Computed values

Within DFT (r2SCAN), La2AgGa3 (space group Fmmm) is found to have a calculated band-gap energy of 0.0 eV.
Within DFT (r2SCAN), manganese boride (MnB₂) (space group Pmmn) is found to have an elastic shear modulus of 215 GPa, a Young's modulus of elasticity of 500 GPa, a Poisson coefficient of 0.16, a calculated density of 5.43 g/cm3, a bulk modulus of 244 GPa and a universal elastic anisotropy (AU) of 0.51. In experiments on MnB2 (P6/mmm), the density is 5.3 g/cm³ and the bulk modulus is 169.9 GPa (powder, X-ray diffraction in a diamond anvil cell).
the Sc-Ag-Al compound Sc₂Ag₂Al (space group Cmmm) was studied in DFT (r2SCAN), where its ħω_p equals 3.83 eV, its square root of the mean-square Fermi velocity equals 3.99 ×10⁵ m/s, its ρ·λ equals 15.1 ×10⁻¹⁶ Ω m², its lowest plasma frequency ωp equals 3.02 eV, its highest plasma frequency ωp in any direction equals 4.63 eV and its resistivity × MFP along the best axis equals 11.7 ×10⁻¹⁶ Ω m².
C7H8Br2 (space group P-1) was studied in r2SCAN+rVV10, where its elastic shear modulus equals 3.3 GPa, its Young's modulus of elasticity equals 8.9 GPa, its Poisson coefficient equals 0.35, its calculated density equals 2.09 g/cm3, its bulk modulus equals 9.7 GPa and its universal elastic anisotropy (AU) equals 6.0.